| Formula | Symmetry | System | Method | Result | expt. |
|---|---|---|---|---|---|
| gamma-BiB₃O₆ | - | - | HSE | theoretical minimum direct energy gap 5.10 eV | - |
| rock-salt VH(311) surface | Fm-3m, No. 225 | - | r2SCAN+rVV10 | specific surface energy 2.07 J m-2 | - |
| RaNiSi | Pnma, No. 62 | - | r²SCAN | volume per atom 27.1 A^3/atom | - |
| excess hole in strained rutile-structured SnO₂ (ε = +1%, −3%) | - | - | Our DFT code (PBEsol+U) | energy lowering from the delocalized to the self-trapped state 0.931 eV; activation energy for hopping 0.489 eV; optical detrapping energy 2.42 eV | - |
| LiAlSiO₄ | I2₁2₁2₁, No. 24 | - | GW (G0W0 from r2SCAN) | theoretical band gap 8.56 eV | - |
| Si: the Si(001) surface with 1 B, 1 Cl and 3 H added, and 1 Si removed, structure 056d23 | - | - | Our DFT code (PBEsol) | energy change from the start -3.53 eV | - |
| 35 nm Si layer doped with 2.35×10²⁰ cm⁻³ P on a substrate doped with 7×10¹⁷ cm⁻³ B after annealing at 1210 °C for 0.001 s | - | - | VASP (r2SCAN) with the Fermi model | sheet rho 171 Ω/sq; active dopant conc. (surface) 21.8 10¹⁹ cm⁻³ | - |
| WSe₂ with Ta impurities at 10^20.64 cm⁻³, grown at 900 °C under conditions corresponding to 0.6 on a scale from anion-poor (0) to anion-rich (1) | - | - | HSE06 defect energies with mass action | decimal logarithm of the hole number density per cubic centimetre 20.64; supersaturation expressed as a chemical potential difference -0.120 eV | - |
| C15 LaRu2 | Fd-3m | (110) surface | GGA-PBE | work function φ 3.24 eV | - |
| LaOI | P4/nmm, No. 129 | - | HSE | theoretical minimum direct energy gap 4.64 eV | optical gap 4.82 eV (powder, diffuse reflectance edge) |
| PbLaBiO₆(11-22) surface | P312, No. 149 | - | r2SCAN+rVV10 | ionisation energy I at the semilocal level 6.89 eV; EA (semi-local DFT) 4.76 eV | - |
| BaSc₄Au₄ | P4/nmm, No. 129 | - | r²SCAN | calculated density 8.90 g/cm3; energy relative to the most stable decomposition products 44 meV/atom; crystal binding energy relative to isolated atoms 4.29 eV atom⁻¹; density of states at the Fermi level 0.81 per eV per atom | - |